Computed values

Calculations on the point defect Ge_Ni (q = 0) (next to 4 Ge, 4 Pt and 2 Si) in Pt2Ni2SiGe3 (space group Pm, No. 6) (pure-element reservoirs, 32-atom supercell) with r²SCAN yield an E_f of 2.6 eV. With r²SCAN0, we obtain for Al3NAs2 (space group I-4m2, No. 119) a calculated widest gap in the density of states around E_F of 1.824 eV and a calculated occupied-unoccupied gap of 1.824 eV. Calculations on the (100) surface plane of Na2LiTe3 (space group Cmcm, No. 63) (14.1 Å thick film) with GGA-PBEsol yield a work function φ of 3.8 eV. With PBE+D3(BJ), we obtain for a sheet of 1T-HfS2 (space group P-3m1) (2 layers) a mean NN distance of 2.543 Å, a geometric thickness (center to center of the outermost atoms) of 8.704 Å and an average spacing between adjacent layers of 5.790 Å. With GGA-PBEsol, we obtain for AlIn3P4 (space group P-43m, No. 215) an electron effective mass m* of 0.11 m0. Calculations on the (111) surface plane of gray tin (Sn) (11.3 Å film with H-terminated surfaces) with optB88-vdW yield a calculated band gap of 0.0 eV. In the lab, bulk Sn (α, Fd-3m) shows a band gap of 0.0 eV (0 K). With GGA-PBE, we obtain for the (110) surface of CuSn4 (space group Ccce) (8.5 Å film) a mean NN distance of 2.704 Å, a film thickness measured between the outermost atomic centers of 7.213 Å and a minimum nearest-neighbour distance of 2.672 Å. Calculations on rock-salt ScSe with PET-OMat-S (machine-learned potential) yield a mean atomic volume of 21 Å³/atom. In experiments on it, the volume is 20.09 Å³/atom (diffraction). Calculations on BaSr (space group Pm-3m, No. 221) with GGA-PBEsol yield a theoretical density of 3.396 g cm⁻³, a mean NN distance of 4.149 Å, an average distance from Sr to its 8 nearest neighbors of 4.149 Å and an average distance from Ba to its 8 nearest neighbors of 4.149 Å. Calculations on the point defect V_Sn (q = 0) (6-fold site) in Hf3Sn3N8 (space group R-3m, No. 166) (supercell of 28 atoms) with GGA-PBEsol (remark: doubtful: the moment doesn't fit the electron count, so bands are partly filled on this k-mesh) yield a net spin magnetic moment per cell of 3.558 μ_B and a maximum spin magnetic moment on a single atom of 0.267 μ_B. Calculations on Cu2OSe (space group P-4m2, No. 115) with GGA-PBE yield an elastic constant C33 of 204.3 GPa and an elastic constant C44 of 2.31 GPa. Calculations on the (11-20) surface plane of K2Sn2AsSb (space group P3m1, No. 156) (6.5 Å thick film) with PBE0@PBE yield an E_vac − E_CBM of 2.5 eV.